First-principles data

## orthorhombic PtSi, +3% equibiaxial strain in (001)
AM05 results
density of states within about 0.2 eV of the Fermi level: 0.244 states/eV per atom

## Nb2W3 (C2/m, no. 12), in the unit cell of W3Mo2
PBEsol results
density of states within about 0.2 eV of the Fermi level: 0.458 states/eV per atom

## NbZrPbCaO6 (P4mm, no. 99), P = 5 GPa
revTPSS results
density of states within about 0.2 eV of the Fermi level: 0.320 states/eV per atom

## LaVMo2 (P2/m), on the lattice of HfVMo2
r²SCAN results
density of states within about 0.2 eV of the Fermi level: 1.000 states/eV per atom
mean Fermi velocity: 3.267 10⁵ m/s

## NiRuSi4 (R-3m, no. 166), P = 10 GPa
r²SCAN results
density of states within about 0.2 eV of the Fermi level: 0.279 states/eV per atom

## Sc3TiN4 (Pm-3m), on the lattice of YSc3N4
PBE results
density of states within about 0.2 eV of the Fermi level: 0.204 states/eV per atom
shear modulus (Hill average): 115.2 GPa
Young's modulus (Hill average): 263.6 GPa
elastic constant C11: 225.2 GPa
elastic constant C12: 72.50 GPa
elastic constant C44: 151.8 GPa

## Nb2TaZrN4 (P-6m2, no. 187), uniaxial [0001] strain of -3%
AM05 results
density of states within about 0.2 eV of the Fermi level: 0.250 states/eV per atom

## Cr3TlB4 (Pmmm)
PBEsol results
density of states within about 0.2 eV of the Fermi level: 0.638 states/eV per atom
spin polarisation near the Fermi level: 0.33 %
largest spin moment on one atom: 0.323 μB

## fluorite-type Sn2Pt
r²SCAN results
density of states within about 0.2 eV of the Fermi level: 0.317 states/eV per atom
mean Fermi velocity: 9.327 10⁵ m/s
shear modulus (Hill average): 27.55 GPa
Young's modulus (Hill average): 76.00 GPa
elastic constant C11: 148.9 GPa
elastic constant C12: 83.03 GPa

## NbTiCN (R3m, no. 160), in the unit cell of CrNbCN
LDA (VWN) results
density of states within about 0.2 eV of the Fermi level: 0.353 states/eV per atom

## rock-salt HgTe (Fm-3m)
r²SCAN results
density of states within about 0.2 eV of the Fermi level: 0.583 states/eV per atom
mean Fermi velocity: 7.730 10⁵ m/s

## GaAu3Ag3Sb (R3m, no. 160)
LAK results
density of states within about 0.2 eV of the Fermi level: 0.274 states/eV per atom

## Al2IrRh (P4/mmm, no. 123)
LAK results
density of states within about 0.2 eV of the Fermi level: 0.280 states/eV per atom
mean Fermi velocity: 4.603 10⁵ m/s

## Zn4AgNi3 (Cmmm, no. 65)
PW91 results
density of states within about 0.2 eV of the Fermi level: 0.382 states/eV per atom

## AlLa6Sb (P4/mmm, no. 123)
PBE results
density of states within about 0.2 eV of the Fermi level: 1.404 states/eV per atom

## CuO (P42/mnm, no. 136)
LDA results
density of states within about 0.2 eV of the Fermi level: 0.965 states/eV per atom

## Ag2SrSi2 (I4/mmm, no. 139)
PBEsol results
density of states within about 0.2 eV of the Fermi level: 0.289 states/eV per atom

## CrNbCN (P3m1, no. 156)
rSCAN results
density of states within about 0.2 eV of the Fermi level: 0.488 states/eV per atom
mean Fermi velocity: 2.723 10⁵ m/s

## Ru3NbTa2 (P4/mmm, no. 123), -3% biaxial strain in (001), no Poisson relaxation
PBE results
density of states within about 0.2 eV of the Fermi level: 0.855 states/eV per atom
energy relative to the unstrained cell: 51.65 meV/atom
mean in-plane stress, positive in tension: -17.70 GPa

## Pb2CaLi (F-43m, no. 216)
PBE results
density of states within about 0.2 eV of the Fermi level: 0.441 states/eV per atom
mean Fermi velocity: 6.113 10⁵ m/s

## Ni (I4/mmm), at 8 GPa
AM05 results
density of states within about 0.2 eV of the Fermi level: 1.434 states/eV per atom
mean Fermi velocity: 3.132 10⁵ m/s
spin polarisation near the Fermi level: -64.30 %
largest spin moment on one atom: 0.581 μB
expt.: Ni (Fm-3m) at ambient pressure: ordered moment 0.62 μB (for Ni, neutron scattering)

## TaScS2Te2 (P3m1, no. 156)
LDA results
density of states within about 0.2 eV of the Fermi level: 0.674 states/eV per atom

## SbAl2PAs2 (I-4m2, no. 119), P = 2 GPa
PBE+D3 results
density of states within about 0.2 eV of the Fermi level: 0.345 states/eV per atom

## LiAgB2 (P-6m2), at 6 GPa
PBEsol results
density of states within about 0.2 eV of the Fermi level: 0.147 states/eV per atom